Computed values

Hf3 S4 Se2 in P-3m1, biaxial ε<sub>∥</sub> = +2%, (0001) plane
functional: SevenNet-0+D3(BJ) (machine-learned potential)
remark: without LO-TO splitting
top zone-centre optical mode: 327 1/cm

Cd2AsI in P3m1
functional: AM05
volume per atom: 33.8 A^3/atom

F1 Mn7 Na1 O7 in P3m1
functional: PBE0
remark: not the ground state
magnetic moment per atom: 2.19 Bohr magnetons per atom

Cd3 Cs2 N2 Se1 in P6/mmm
functional: LDA
calculated band gap: 0.00 eV

Pb2NbZrO6 in P4/mmm, +1% biaxial strain in the (001) plane
functional: r²SCAN
mean density of states in a window of roughly ±0.2 eV centred on E<sub>F</sub>: 0.368 states/eV per atom
ΔE vs. the undeformed cell: 2.898 meV/atom
average in-plane stress (tensile positive): 3.176 GPa

Lu1 O6 Sc1 Ti2 in P-3m1, biaxial ε<sub>∥</sub> = +1.6%, (10-10) plane
functional: SevenNet-l3i5 (machine-learned potential)
volume per atom: 12.2 A^3/atom

wurtzite CdS in P6<sub>3</sub>mc, uniaxial strain ∥ [11-20]: -2%
functional: GGA-PBEsol
volume per atom: 24.7 A^3/atom
experiment: unstrained CdS (P63mc): volume 25.12 Å³/atom (diffraction)

C5 Cu3 Fe9 in P-62m
functional: GGA-PBE
highest spin moment of any atom: 1.440 μ_B

Cd1 Pb3 Te4 in Imma
functional: LDA
E<sub>f</sub>: -0.33 eV per atom

In1 Sb1 Se3 in C2/m
functional: PBE+D3(BJ)
E<sub>f</sub>: -0.38 eV per atom

Al2 Hf1 Mg1 O6 in Imm2
functional: HSE06@PBE
calculated band gap: 5.72 eV

Cr3 P1 in I-4, biaxial ε<sub>∥</sub> = +1%, (001) plane
functional: MACE-MPA-0 (machine-learned potential)
remark: doubtful
volume per atom: 11.4 A^3/atom

Mn1 Ni1 O4 V1 in Cmcm
functional: r²SCAN
magnetic moment per atom: 0.57 Bohr magnetons per atom

Cl1 Ta2 in C2/m
functional: PET-MAD-S 1.6 (machine-learned potential)
lowest Γ-point phonon frequency excluding acoustic modes (imaginary reported as negative): -82.49 1/cm

C2 Hf1 Si1 in Cm
functional: GGA-PBEsol
remark: without LO-TO splitting
top zone-centre optical mode: 852 1/cm

Co1 Pt1 Si1 in F-43m
functional: GGA-PBEsol
E<sub>f</sub>: -0.57 eV per atom

CsCl-type CsBr
functional: TPSS
volume per atom: 42.1 A^3/atom

Cl1 H1 Na2 in R-3m, biaxial ε<sub>∥</sub> = -1.6%, (0001) plane
functional: GGA-PBEsol
volume per atom: 17.9 A^3/atom

Hf1 Te2 in P-3m1, biaxial ε<sub>∥</sub> = -2%, (0001) plane
functional: rev-vdW-DF2
mean density of states in a window of roughly ±0.2 eV centred on E<sub>F</sub>: 0.263 states/eV per atom
average band velocity magnitude at E<sub>F</sub>: 5.016 10⁵ m/s
ΔE vs. the undeformed cell: 7.274 meV/atom
average in-plane stress (tensile positive): -1.889 GPa

Au1 Cu1 Na4 P2 in C2/m
functional: GGA-PBE
volume per atom: 20.8 A^3/atom

O4 Sr2 Ti1 in I4/mmm, in the unit cell of Sr<sub>2</sub>HfO<sub>4</sub>
functional: r²SCAN
mean NN distance: 2.170 Å
⟨d<sub>NN</sub>⟩ (Ti site, 6-fold coordination): 2.019 Å

HfWMo2N4 in P2/m, +0.5% biaxial strain in the (100) plane
functional: GGA-PBE
maximum first-shell bond length around nitrogen: 2.260 Å
relative change in the (100) interplanar spacing: -0.355 %

Ba1 C1 Co1 O2 in P4/mmm
functional: GGA-PBEsol
mean density of states in a window of roughly ±0.2 eV centred on E<sub>F</sub>: 0.719 states/eV per atom
spin polarization around the Fermi energy: -48.97 %
highest spin moment of any atom: 0.867 μ_B

As3 Ga3 In1 Sb1 in Pmm2
functional: GGA-PBE
calculated band gap: 0.00 eV